DFT results

Crystal	Symmetry	Functional	Remark	V/N [Å³ per atom]	expt.
Ga6As5Sb	Cm, monoclinic	GFN1-xTB (tight binding)	-	26.2	-
AgCdAlTe3	Cm, monoclinic	hybrid DFT (HSE06)	-	32.4	-
Hf4MoGe3	I4/mcm, tetragonal	PET-OMAD-S (machine-learned potential)	-	17.5	-
InGaB2As4	Cm, monoclinic	MACE-MPA-0+D3(BJ) (machine-learned potential)	-	18.9	-
NiSe	P4_2/mnm, tetragonal	DFT (r2SCAN)	-	18.8	NiSe (P63/mmc): volume = 15.55 Å³/atom (diffraction)
BiSeCl	P21/m	r²SCAN+D3(BJ)	-	30.1	-
Ir4Co5	I4/mmm	r²SCAN+rVV10	-	12.4	-
MgPb7Se4S4	Cm, monoclinic	DFT (r2SCAN)	-	27.1	-
ordered Zr0.75Ti0.25Se2	R-3m, rhombohedral	HSE06+D3	-	25.9	-
HfTi5Co4Li6	Amm2, orthorhombic	DFT (PBEsol)	-	14.6	-
RbAgAu2Se2	C2/m, monoclinic	DFT (PBEsol)	-	28.6	-
TaAu4	I4/mmm, tetragonal	r²SCAN+D3(BJ)	-	17.2	-
PdNiAuIn2	P3m1, trigonal	r²SCAN+rVV10	-	17.7	-
Mn4AlGa3Ge4	I4mm, tetragonal	PET-OMat-S (machine-learned potential)	-	15.1	-
Ni3Fe2Cu3	Cmmm, orthorhombic	PET-OMat-S (machine-learned potential)	-	11.5	-
Ta4MoW3N4	I4mm, tetragonal	DFT (PBEsol)	-	12.3	-
Hf2Pt2AlSb	I-42d	N12	-	19.9	-
Ta2Sn3S7Se3	Cm, monoclinic	rev-vdW-DF2	-	23.7	-
Ga2SeSTe	Cc, monoclinic	SG4	-	26.4	-
FeNiGe	P6_3/mmc, hexagonal	DFT (PBEsol)	not the ground state	11.7	-
MgCdPt3Si	R3m, rhombohedral	DFT (r2SCAN)	-	16.3	-
W3TaMo2Al2	Pmm2, orthorhombic	HSEsol	-	15.2	-
Hg4Po3Te	Pm-3m, cubic	DFT (r2SCAN)	-	30.0	-
Ag5Al4	I4/mmm, tetragonal	EAM (force field)	-	16.7	-
AuCuIn4	P4/mmm, tetragonal	DFT (PBEsol)	-	21.8	-
rhombohedral CrCl3	-	vdW-DF-C09	-	20.9	CrCl3 (P3212): volume = 22.60 Å³/atom (diffraction)
Ti3NbNi4	I4mm, tetragonal	DFT (PBEsol)	-	13.3	-
Hf4Zr2CN5	C2/m, monoclinic	PET-OMat-S (machine-learned potential)	-	12.0	-
Ba3La6Co2Cu	P-31m, trigonal	PET-OMat-S (machine-learned potential)	-	38.5	-
NaAg4Cl5	I4/mmm, tetragonal	PET-MAD-S 1.6+D3(BJ) (machine-learned potential)	-	21.1	-
WHfTiS6	P312, trigonal	PET-OMat-S (machine-learned potential)	-	19.6	-
B2 PtAl	-	DFT (PBEsol)	-	14.3	-